Formula; Space group; Method; Mean atomic volume [Å^3/atom]; measured
Ga13Nb5; Cmmm; DFT-r2SCAN; 15.9; volume = 15.99 Å³/atom (diffraction)
Ce2PI2; P-3m1; r2SCAN+rVV10; 34.1; -
HoFeTeO6; P-31c; r2SCAN+U; 12.3; -
Sn4Ni3MgSr2; P-4m2; DFT-r2SCAN; 22.1; -
AmCo2Sr3O8; P1; r2SCAN+U; 13.0; -
Pt14WNb; P4/mmm; DFT-r2SCAN; 15.4; -
La2P4O13; C2221; DFT-r2SCAN; 15.5; -
Ga2Ti4CO; P-3m1; DFT-r2SCAN; 13.2; -
Ga3IrY3; C2/m; DFT-r2SCAN; 21.9; -
MgCuO2; I4_1/amd; r2SCAN+U; 9.7; -
LiSr3Cd; Cmcm; DFT-r2SCAN; 39.0; -
PdLaCaSi3; Fmmm; DFT-r2SCAN; 21.5; -
Fe6NbTi5; Immm; DFT-r2SCAN; 13.7; -
Bi2AuAgBa2; P-6m2; r2SCAN+rVV10; 32.5; -
Zn2NiCo; Cmmm; DFT-r2SCAN; 11.8; -
Tl2CuAuCl6; I4/mmm; r2SCAN+rVV10; 24.8; -